Simulation summary

Experimentally, unstrained HfC (B1 NaCl, Fm-3m) has a C12 of 114 GPa (298 K) and a C44 of 180 GPa (298 K). Experimentally, unstrained HfC (Fm-3m) has a shear modulus of 186 GPa (average shear modulus) and a C11 of 500 GPa. Experimentally, unstrained HfC (rock salt, Fm-3m) has a Young's modulus of 424 GPa. HfC (Fm-3m) (on the lattice of TaC) was studied in DFT (PBEsol), where its density of electronic states g(E) within roughly 0.2 eV on either side of the Fermi level equals 0.137 states/eV per atom, its VRH shear modulus G equals 244.5 GPa, its VRH Young's modulus equals 607.6 GPa, its elastic modulus C11 equals 862.0 GPa, its elastic modulus C12 equals 159.1 GPa and its elastic modulus C44 equals 191.1 GPa.

Within DFT-LDA, Ni3Zn2Al (P4/mmm) (+2.4% uniaxial strain along [110]) is found to have a density of electronic states g(E) within roughly 0.2 eV on either side of the Fermi level of 0.538 states/eV per atom.

monoclinic Ga3InN2As2 (Pm, No. 6) ((001) in-plane biaxial strain of +2.25%, no out-of-plane cell relaxation) was studied in WC, where its density of electronic states g(E) within roughly 0.2 eV on either side of the Fermi level equals 0.111 states/eV per atom, its elastic strain energy equals 11.98 meV/atom and its average in-plane stress (tensile positive) equals 4.567 GPa.

WRu2Al (Fm-3m) was studied in DFT (PBEsol), where its density of electronic states g(E) within roughly 0.2 eV on either side of the Fermi level equals 0.975 states/eV per atom, its average Fermi velocity equals 2.566 10⁵ m/s, its VRH shear modulus G equals 57.70 GPa, its VRH Young's modulus equals 162.0 GPa, its elastic modulus C11 equals 300.3 GPa and its elastic modulus C12 equals 269.4 GPa.

HfNbN2 (P-6m2) (on the lattice of HfMoN2) was studied in DFT (PBE), where its density of electronic states g(E) within roughly 0.2 eV on either side of the Fermi level equals 0.314 states/eV per atom and its average Fermi velocity equals 4.737 10⁵ m/s.

rhombohedral Hf2CO (R-3m, No. 166) was studied in LDA (VWN), where its density of electronic states g(E) within roughly 0.2 eV on either side of the Fermi level equals 0.268 states/eV per atom and its average Fermi velocity equals 7.204 10⁵ m/s.

Within DFT-LDA, monoclinic zirconium tungsten nitride ZrWN (Cm, No. 8) is found to have a density of electronic states g(E) within roughly 0.2 eV on either side of the Fermi level of 0.340 states/eV per atom.

rhombohedral bismuth indium nickel oxide BiInNi2O6 (R3, No. 146) was studied in r2SCAN meta-GGA, where its density of electronic states g(E) within roughly 0.2 eV on either side of the Fermi level equals 0.436 states/eV per atom.

Within revTPSS, hexagonal Co3Ti3GeSi2 (P-6, No. 174) (uniaxial [1-100] strain of -1.2%) is found to have a density of electronic states g(E) within roughly 0.2 eV on either side of the Fermi level of 0.686 states/eV per atom.

orthorhombic HfTi2CN2 (Immm, No. 71) (at p = 8 GPa) was studied in DFT (PBE), where its density of electronic states g(E) within roughly 0.2 eV on either side of the Fermi level equals 0.325 states/eV per atom.

orthorhombic ruthenium arsenide (RuAs) (Pnma, No. 62) was studied in rSCAN, where its density of electronic states g(E) within roughly 0.2 eV on either side of the Fermi level equals 0.682 states/eV per atom.

orthorhombic zinc copper silicide ZnCuSi2 (Pmn2_1, No. 31) was studied in rSCAN, where its density of electronic states g(E) within roughly 0.2 eV on either side of the Fermi level equals 0.340 states/eV per atom.

Within DFT (PBE), orthorhombic NbPF (Cmmm, No. 65) (uniaxial [010] strain of -3.6%) is found to have a density of electronic states g(E) within roughly 0.2 eV on either side of the Fermi level of 0.499 states/eV per atom.

Within DFT (PBE), orthorhombic copper gallium oxide (CuGaO2) (Cmc2_1, No. 36) (ε_biax = -1.5% in the (001) plane) is found to have a density of electronic states g(E) within roughly 0.2 eV on either side of the Fermi level of 0.394 states/eV per atom.

tetragonal ScLaB4C4 (P4/m, No. 83) was studied in DFT (PBE), where its density of electronic states g(E) within roughly 0.2 eV on either side of the Fermi level equals 0.201 states/eV per atom.

Within DFT (PBE), antiperovskite Co3MgC is found to have a density of electronic states g(E) within roughly 0.2 eV on either side of the Fermi level of 0.660 states/eV per atom, a spin polarization around the Fermi energy of -54.79 % and a maximum site-projected spin moment of 0.386 Bohr magnetons.